Formula; Symmetry; Case; Theory; Cell volume per atom [Å³ per atom]; experiment
orthorhombic Ti2TaNi2PdGe3; Amm2, No. 38; -0.75% equibiaxial strain in (001); DFT-PBEsol; 14.1; -
rhombohedral yttrium gallium nitride YGaN2; R-3m, No. 166; -; DFT-PBE; 12.2; -
rocksalt GaN; -; -; GFN1-xTB (tight binding); 11.0; GaN (P63mc): volume 11.52 Å³/atom (diffraction)
trigonal indium scandium oxide InScO3; P3m1, No. 156; +1.2% equibiaxial strain in (11-20); MACE-MPA-0 (machine-learned potential); 12.4; -
Ca3Au8; Im-3m; -; DFT (r2SCAN); 22.4; -
hcp Li; P63/mmc, No. 194; +2.4% equibiaxial strain in (11-20); optB88-vdW; 20.7; unstrained Li (P63/mmc): volume 21.34 Å³/atom (78 K, diffraction)
cubic titanium lead tantalum oxide TiPb2TaO6; Fm-3m, No. 225; -; DFT-PBEsol; 12.7; -
tetragonal barium strontium hafnium oxide BaSrHf2O6; P4/mmm, No. 123; +3% equibiaxial strain in (001); PET-OMat-S (machine-learned potential); 15.2; -
orthorhombic SiGeO4; Cmmm, No. 65; -; DFT-PBEsol; 8.6; -
tetragonal AlBN2; P-4m2, No. 115; -; DFT-PBE; 8.2; -
W3Mo5N8; P-6m2; -2.25% biaxial strain in the (0001) plane; DFT-PBEsol; 9.6; -
orthorhombic magnesium zinc sulfide MgZn3S4; Pmn21, No. 31; -; DFT-PBEsol; 20.0; -
cubic cesium potassium oxide CsKO; F-43m, No. 216; +0.8% equibiaxial strain in (111); DFT (LDA); 23.9; -
trigonal beryllium zinc sulfide BeZnS2; P3m1, No. 156; -3% equibiaxial strain in (0001); MACE-MPA-0 (machine-learned potential); 16.6; -
tetragonal BaO2; -; -; DFT-PBE; 17.2; volume 16.52 Å³/atom (diffraction)
rhombohedral zirconium molybdenum nitride ZrMoN2; R-3m, No. 166; -; DFT-PBE; 11.1; -
orthorhombic sodium thallium zinc fluoride NaTlZn2F6; Pmm2, No. 25; at 2.5 GPa; DFT-PBEsol; 13.0; -
ilmenite-type LiNbO3; -; at 12 GPa; PET-OMAD-S (machine-learned potential); 9.8; LiNbO3 (R-3) at ambient pressure: volume 11.26 Å³/atom (diffraction)
monoclinic indium gallium aluminum nitride InGa6AlN8; Cm, No. 8; uniaxially strained by +3% along [100]; PET-OMAD-S (machine-learned potential); 11.9; -
trigonal Nb4BCS2; P-3m1, No. 164; -; DFT-PBEsol; 13.5; -
monoclinic gadolinium indium copper selenide Gd3In2Cu5Se8; Cm, No. 8; -; PBE+U; 23.2; -
zincblende GaSb; F-43m, No. 216; at 3 GPa; DFT (LDA); 26.3; -
GeSn5; P3m1; -3% uniaxial strain along [0001]; DFT-PBEsol; 32.3; -
CuIn5O8; F-43m; -; DFT-PBE; 13.8; -
cubic tin oxide SnO2; Fd-3m, No. 227; -; DFT (r2SCAN); 28.8; SnO2 (P42/mnm): volume 11.91 Å³/atom (diffraction)
monoclinic magnesium cadmium mercury telluride MgCd2HgTe4; Pm, No. 6; -; DFT-PBEsol; 34.1; -
NbVN2; P3m1; -1% biaxial strain in the (0001) plane; PET-OMAD-S (machine-learned potential); 9.4; -
SnWS3Se; Ima2; -; DFT-PBEsol; 23.4; -
ZrTi3N4; Pm-3m; -; GFN1-xTB (tight binding); 9.4; -
rutile-type VF2; -; +1% equibiaxial strain in (001); DFT-PBEsol; 12.3; unstrained VF2 (P42/mnm): volume 12.44 Å³/atom (diffraction)
orthorhombic nickel silicide NiSi; Pmmn, No. 59; uniaxially strained by -2.25% along [100]; DFT (r2SCAN); 11.2; unstrained NiSi (Pnma): volume 12.09 Å³/atom (diffraction)
tetragonal intermetallic Fe2Co3Pt3; P-4m2, No. 115; uniaxially strained by -1.2% along [001]; MACE-MPA-0 (machine-learned potential); 13.2; -